Experimentally, unstrained BPd2 (Pnnm) has a volume of 12.47 Å³/atom (diffraction). Within HSE06, orthorhombic BPd₂ (Pnnm) (uniaxially strained by +2% along [001]) is found to have a V/N of 13 Å³ per atom.
Within LAK, tetragonal AuGa₃La (I4mm) is found to have a V/N of 21 Å³ per atom.
tetragonal Ag₂Cs₃I (P4/mmm) was studied in PBEsol, where its V/N equals 42 Å³ per atom.
Measurements on unstrained Sc2Si2O7 (C2/m) find a volume of 11.47 Å³/atom (diffraction). Within r²SCAN+D3(BJ)-ATM, pyrochlore scandium disilicate (Fd3̄m) ((111) plane strained biaxially by -3%) is found to have a V/N of 9 Å³ per atom.